ZrTiO4 in P2/c by DFT-PBEsol (remark: doubtful: it includes the strain energy of another functional's geometry) => ΔH_f -3.28 eV per atom [lab value: ZrTiO4 (Pbcn): formation enthalpy = -2024.1 kJ/mol (298 K)]
Pt2Pd2GeNi in Pmmm by DFT (LDA) => magnetization M 0.13 μ_B/atom
tetragonal Cs₂PdBr₄ in P4/mmm by PET-OMat-S (machine-learned potential) => ΔH_f -1.36 eV per atom
hexagonal Mn₃Fe₃Cd₂ in P6̄m2 by PET-OMat-S (machine-learned potential) => K_0 71 GPa
orthorhombic TiTaN in Cmmm, [100], [001] shear strain component = +1.8% by DFT-PBE => electronic DOS in a window of about ±0.2 eV centered on the Fermi energy 0.554 states/eV per atom, strain energy 1.821 meV per atom, shear stress τ 2.479 GPa
hexagonal Al₂SeS in P6̄m2, same cell size and shape as Ga₂SeS by GW (G0W0@PBE) => calculated E_g (direct) 3.212 eV
GeSSe, two-dimensional structure by DFT-r2SCAN (remark: doubtful) => electron affinity (EA) 5.79 eV
tetragonal Pb₂GaSbO₆ in P4/mmm by DFT-PBEsol => volume per atom 12.5 Å3/atom
hexagonal CaCdAsCl in P6̄m2 by PET-OMAD-S (machine-learned potential) => volume per atom 27.8 Å3/atom
tetragonal PbCdS₂ in P4/mmm, at 1.5 GPa by SCAN => volume per atom 22.8 Å3/atom
zinc-blende HgS by DFT-PBEsol => volume per atom 25.5 Å3/atom [lab value: volume = 25.05 Å³/atom (diffraction)]
monoclinic Na₃CoP₂O₈ in C2/c by PBE+U => volume per atom 11.6 Å3/atom